Calculations on Ni1 Ti1 Zr1 (I4mm) with r2SCAN+rVV10 yield a volume of 16.3 Å³/atom. Calculations on H2 I1 Lu1 (R-3m) with HSE06+D3(BJ) yield a volume of 15.9 Å³/atom. With r2SCAN+D3(BJ), we obtain for Hf2ZrS2Se4 (C2/m) (-2% biaxial strain in the (001) plane) a volume of 23.8 Å³/atom. With DFT (r2SCAN), we obtain for Mg5HgSe4Te2 (P3m1) a volume of 29.1 Å³/atom. With PET-MAD-S 1.6+D3(BJ) (machine-learned potential), we obtain for S1 Sb2 Se2 (C2/m) a volume of 26.0 Å³/atom. With DFT-PBEsol, we obtain for Na3InI2Cl4 (P-1) a volume of 29.1 Å³/atom. Calculations on HfAg5 (P4/mmm) with DFT (LDA) yield a volume of 16.7 Å³/atom. With vdW-DF-cx, we obtain for alpha-tin monosulfide (Pnma) (-1.2% biaxial strain in the (010) plane) (remark: doubtful: it relaxed to a cell whose proportions differ from the given one's by over 8%) a volume of 23.2 Å³/atom. As measured, unstrained SnS (Pnma) has a volume of 24.19 Å³/atom (diffraction). With PET-OMat-S (machine-learned potential), we obtain for Ba1 Zn3 (P4/mmm) a volume of 23.7 Å³/atom. Calculations on In1 Ni1 Pd1 Sn1 (F-43m) with DFT-PBEsol yield a volume of 16.5 Å³/atom. With DFT (LDA), we obtain for Ge5 Si3 (Cm) a volume of 20.9 Å³/atom. With HISS, we obtain for Ir1 Pd1 Sc2 (P4/mmm) a volume of 17.2 Å³/atom. With DFT (r2SCAN), we obtain for Nb1 Ni8 V3 (Immm) (+1% biaxial strain in the (001) plane) a volume of 11.9 Å³/atom. With hybrid DFT (HSE06), we obtain for ScNi4Al (Cmmm) a volume of 13.0 Å³/atom. Calculations on FeSi (Pm-3m) with DFT (LDA) yield a volume of 10.0 Å³/atom. With optB88-vdW, we obtain for BaAu2In (R-3m) a volume of 27.7 Å³/atom.